Within rev-vdW-DF2, a sheet of BN in P-6m2 (N = 2 layers) is found to have a computed Eg of 4.38 eV. Experimentally, BN (P-6m2) has an optical gap of 5.83 eV (film, 1 layer, UV-vis absorption). Within HSE06, Pb substituting for Al in wurtzite AlP in P63mc (1 in 18) (remark: doubtful) is found to have a total magnetization of the cell of 1 μB. GaAs was studied in LDA, where its volume per atom equals 22.3 Å³/atom. Measurements on GaAs (F-43m) find a volume of 22.59 Å³/atom (diffraction). A S_Sn^× center in a sheet of SnS2 (36-atom simulation cell) was studied in PBEsol+D3(BJ), where its electron affinity (EA) equals 5.26 eV. Within PBEsol, MgCd2Zn3O6 in P31m is found to have a volume per atom of 13.1 Å³/atom. Within PBEsol, ordered Hf0.25Zr0.75O2 in I-42m is found to have an electron effective mass m* of 0.78 m0. A Va_In^× center (next to 1 N) in In4NP2As in R3m (32-atom simulation cell) was studied in PBE, where its largest local spin magnetic moment μ_spin equals 0.569 μB. Within PET-OMat-S (machine-learned potential), a (11-20) slab of LuLa in P-6m2 (10.6 Å thin film) is found to have a surface energy σ of 0.79 J/m2.